DFT results

- TaMo (Cmmm), (100)-plane biaxial strain: +2.25%: EAM (force field) strain energy per atom 16.91 meV atom⁻¹, mean biaxial stress (tension positive) 7.139 GPa
- CSi₃O₈ (P3): HSE06 hybrid DFT computed minimum direct band gap 7.700 eV
- aluminum niobate (Pnc2), (100)-plane biaxial strain: -2.25%: HSE03 computed band-gap energy 4.3 eV
- manganese sulfide (R3̄m), (0001)-plane biaxial strain: -1.5%: DFT (PBE) out-of-plane strain normal to (0001) 1.270 %
- SrSnNbTiO₆ (F4̄3m), (001)-plane biaxial strain: +1.5%: WC DOS within ~0.2 eV of E_F 0.271 states/eV per atom
- Hf2SnGeO8 (Cmm2): DFT (PBEsol) hole effective mass (harmonic mean over directions) 1.791 m_e, polycrystalline shear modulus in the Voigt-Reuss-Hill approximation 105.0 GPa, polycrystalline Young's modulus (Hill) 271.2 GPa, ν_VRH 0.291, speed of sound (longitudinal, polycrystalline) 6.642 km s⁻¹
- zinc-blende aluminum phosphide, +1.6% strain along the [110] axis, no transverse cell relaxation: r2SCAN meta-GGA (remark: without LO-TO splitting) highest optical phonon frequency at Γ 434 cm-1 [experiment: unstrained AlP (F-43m): zone-centre TO phonon = 54.6 meV, or 440 cm⁻¹ (300 K)]
- Ga3AlN4 (Pm), Pm order with 33% unlike pairs: HSE06@PBE computed band-gap energy 3.7 eV [experiment: Al0.25Ga0.75N (alloy): optical gap = 4.2 eV (film, nanostructure, 10 K, approximate absorption edge, waveguide layer in GaN quantum dot heterostructure, photoluminescence excitation)]
- rhombohedral bismuth ferrite, (0001)-plane biaxial strain: -1.5%: PBE+U maximum atom-resolved spin moment 4.114 μB [experiment: unstrained BiFeO3 (R3c): ordered moment = 3.8 μB (for Fe, approximate)]
- Ge₅Si (P3m1), (0001) plane strained biaxially by +2%, remaining dimensions unchanged: DFT (PBEsol) lowest optical-branch frequency at the BZ center (negative for an imaginary mode) 55.27 cm-1
- Sn₃As₄ (P4̄3m): HSE06 hybrid DFT computed band-gap energy 1.0 eV
- Ge₂GaSb₃Te₄Se₄ (Cm): DFT (PBE) DOS within ~0.4 eV of E_F 0.323 states/eV per atom
- Nb3W3Al2 (R32): DFT (PBEsol) DOS within ~0.2 eV of E_F 0.918 states/eV per atom
- zirconium titanate (Cmmm), shear strain of +4.5% between the [100] and [010] directions: PET-OMAD-S (machine-learned potential) (remark: without LO-TO splitting) highest optical phonon frequency at Γ 770 cm-1 [experiment: unstrained ZrTiO4 (zirconium titanate, Zr/Ti disordered, Pbcn): highest zone-centre phonon = 790 cm⁻¹ (powder, Raman spectroscopy)]
- BaTiO3 (Amm2), at 5 GPa: HSE06 hybrid DFT computed band-gap energy 3.4 eV [experiment: BaTiO3 (tetragonal, P4mm) at ambient pressure: band gap = 3.26 eV (298 K)]
- TaMoS₄ (Pm), (001)-plane biaxial strain: -1.2%: DFT-LDA computed band-gap energy 0.0 eV